DFT results

1. PbAl2SnO6 in I-42m: DFT-LDA volume 10 Å³ per atom
2. NbWTi2O8 in P2/m: DFT (PBEsol) volume 11 Å³ per atom
3. ZrTi2NiSi4 in Pm: DFT (PBE) volume 15 Å³ per atom
4. PBr3 in P63: SevenNet-l3i5+D3(BJ) (machine-learned potential) volume 34 Å³ per atom
5. Ta2O5 in Pmmn, +1.5% axial strain in the [001] direction: DFT (PBEsol) volume 14 Å³ per atom; vs measured: unstrained Ta2O5 (Pmmm): volume 12.73 Å³/atom (diffraction)
6. A15 V3Ga in Pm-3n, -1% biaxial strain in the (001) plane: PET-OMat-S (machine-learned potential) volume 14 Å³ per atom
7. ordered AlP0.5As0.5 in P-4m2: DFT (PBEsol) volume 22 Å³ per atom
8. Zr3Ti3C2N4 in Cm, +1% axial strain in the [010] direction: PET-MAD-S 1.6 (machine-learned potential) volume 11 Å³ per atom
9. MgZn2O3 in I-4m2, biaxial ε_∥ = +1.2%, (001) plane: DFT (PBEsol) volume 12 Å³ per atom
10. Ni2GeSi in Pmn21, +1% biaxial strain in the (001) plane: SevenNet-l3i5 (machine-learned potential) volume 13 Å³ per atom
11. K4HgP2 in R-3m: DFT (PBEsol) volume 35 Å³ per atom; vs measured: volume 35.78 Å³/atom (diffraction)
12. TlGaSSe in P3m1, biaxial ε_∥ = +2.25%, (0001) plane: PBE+D3(BJ) volume 27 Å³ per atom
13. ordered Sn0.2Si0.8C in P3m1: PET-OMAD-S (machine-learned potential) volume 11 Å³ per atom
14. T′-Sm2CuO4 in I4/mmm: DFT (PBEsol) volume 13 Å³ per atom
15. Sc6CdB2Sb in P4/mmm, +1.2% axial strain in the [001] direction: DFT (PBEsol) volume 20 Å³ per atom
16. Si2GeO6 in C222, biaxial ε_∥ = -2%, (100) plane: SevenNet-0 (machine-learned potential) volume 15 Å³ per atom